{"formula": "Al4Mg3O9", "sg": "P-1", "case": "interstitial Cu", "xc": "r2SCAN, against HSE06's band edges", "donor transition level below the conduction band minimum [eV]": 0.56, "deepest defect energy level (above the VBM or below the CBM, whichever is closer) [eV]": 2.26}
{"formula": "Pb4Ho3LuO14", "sg": "R-3m", "xc": "r2SCAN meta-GGA", "average volume per atom [Å³ per atom]": 13.6}
{"formula": "Al3GaO6", "sg": "Pna21", "case": "interstitial Au", "xc": "the study of a defect (r2SCAN, against HSE06's band edges)", "defect formation energy at mid-gap under the most favorable growth conditions [eV]": 6.96, "E_f(Au_i) at E_F = E_VBM + E_g/2 with μ_Au at its elemental value [eV]": 6.96}
{"formula": "Nb9Cs3Sb7", "sg": "C2/m", "xc": "r2SCAN+rVV10", "mass density [g/cm³]": 6.77, "E_compound − E_competing phases [meV atom⁻¹]": 88, "cohesive energy E_c [eV atom⁻¹]": 4.73, "Fermi-level density of states [per eV per atom]": 0.44}
{"formula": "Ag3Pd2", "sg": "Immm", "xc": "r2SCAN+rVV10", "E_f [eV atom⁻¹]": -0.06}
{"formula": "NdBa2N2", "sg": "R-3m", "xc": "r2SCAN+rVV10", "E_f [eV atom⁻¹]": -1.01}
{"formula": "Sc6Rb2Se9", "sg": "P-31m", "xc": "r2SCAN meta-GGA", "shear modulus of elasticity [GPa]": 26, "Young's modulus (Y) [GPa]": 65}
{"formula": "MoB2O6", "sg": "P-1", "xc": "r2SCAN meta-GGA", "calculated band-gap energy [eV]": 2.58}
{"formula": "VKO3", "sg": "Pbcn", "xc": "r2SCAN meta-GGA", "average volume per atom [Å³ per atom]": 17.0, "lab value": "VKO3 (Pbcm): volume 15.87 Å³/atom (diffraction)"}
{"formula": "SrAgGeTaO6", "sg": "P4/nmm", "xc": "HSE06 hybrid DFT", "calculated minimum vertical gap between the valence and conduction bands [eV]": 4.81, "calculated band-gap energy (incl. SOC) [eV]": 4.74, "mass density [g/cm³]": 7.83, "E_compound − E_competing phases [meV atom⁻¹]": 76}
{"formula": "SnBi12O20", "sg": "I23", "xc": "r2SCAN meta-GGA", "bulk modulus B_0 [GPa]": 60}
{"formula": "ZnHf4N2(0 2 3) surface", "sg": "Cmcm", "xc": "r2SCAN meta-GGA", "surface energy per unit area [J/m2]": 2.14}
{"formula": "TlBiS2", "sg": "P63/mmc", "case": "(0001) surface", "xc": "r2SCAN meta-GGA", "valence band maximum below the vacuum level [eV]": 4.26}
{"formula": "Zn3Cu2Ni2Ge(1 1 0) surface", "sg": "P4/mmm", "xc": "r2SCAN meta-GGA", "remark": "on (110), nearest to Ni", "activation barrier E_a for dissociative adsorption of H2(g) calculated with the r2SCAN functional [eV]": 0.13}
{"formula": "TcBi3Ag20F32", "sg": "I-4", "xc": "r2SCAN meta-GGA", "remark": "the magnetic order is undecided", "largest atomic magnetic moment [μ_B]": 2.43, "net magnetization [T]": 0.06, "energy change from FM to the most stable non-FM ordering [meV per magnetic atom]": 0.0}
{"formula": "Zr13N15", "sg": "C2/m", "xc": "r2SCAN meta-GGA", "average volume per atom [Å³ per atom]": 13.0}
{"formula": "HgFr2O2", "sg": "I4/mmm", "xc": "HSE06 hybrid DFT", "calculated minimum vertical gap between the valence and conduction bands [eV]": 3.30}
{"formula": "ZnCo12Sc8Si3(0001) surface", "sg": "P-3m1", "xc": "r2SCAN meta-GGA", "work function Φ [eV]": 3.34}
{"formula": "Pt2RhP6", "sg": "Pbca", "xc": "r2SCAN meta-GGA", "average volume per atom [Å³ per atom]": 15.5}
{"formula": "GaSi4C4N(1 0 0) surface", "sg": "C2", "xc": "r2SCAN meta-GGA", "surface energy per unit area [J/m2]": 2.50}
{"formula": "Fe2ZrScGeSi", "sg": "Pmma", "xc": "r2SCAN meta-GGA", "average volume per atom [Å³ per atom]": 16.1}
{"formula": "CrMoAs22Te12Se24", "sg": "P1", "xc": "r2SCAN+rVV10", "remark": "the magnetic order is undecided", "magnetization M [μB/atom]": 0.10}
{"formula": "Mn15Si8O32", "sg": "P1", "xc": "r2SCAN+U", "remark": "the magnetic order is undecided", "magnetization M [μB/atom]": 0.42}
{"formula": "Ta6CN2(2-1-12) surface", "sg": "P312", "xc": "GGA-PBEsol", "surface energy per unit area [J/m2]": 3.23}
{"formula": "Nb2Be17", "sg": "C2/m", "xc": "r2SCAN meta-GGA", "average volume per atom [Å³ per atom]": 9.0}
{"formula": "Ni2Sn5", "sg": "I4/m", "xc": "r2SCAN meta-GGA", "bulk modulus B_0 [GPa]": 81}
{"formula": "Co4GeB(0 0 1) surface", "sg": "Pnma", "xc": "r2SCAN meta-GGA", "work function Φ [eV]": 4.50}
{"formula": "Al3Hf2NaC3Sb2", "sg": "P63/mmc", "xc": "r2SCAN meta-GGA", "E_f [eV atom⁻¹]": -0.38}
{"formula": "Th5LaCs2O11N", "sg": "Pm", "xc": "HSE06 hybrid DFT", "E_f [eV atom⁻¹]": -3.30}
{"formula": "GeSeS", "sg": "I212121", "xc": "a fit to the RPA's screening (on r2SCAN's bands)", "screening parameter μ [Å⁻¹]": 1.21}
{"formula": "Cd3Hg7AgGdTe4Se8(0 1 0) surface", "sg": "P1", "xc": "r2SCAN meta-GGA", "surface energy per unit area [J/m2]": 0.18}
{"formula": "TiScY2Ge2", "sg": "Cm", "xc": "r2SCAN meta-GGA", "mass density [g/cm³]": 5.18, "E_compound − E_competing phases [meV atom⁻¹]": 0, "cohesive energy E_c [eV atom⁻¹]": 4.95, "Fermi-level density of states [per eV per atom]": 0.45}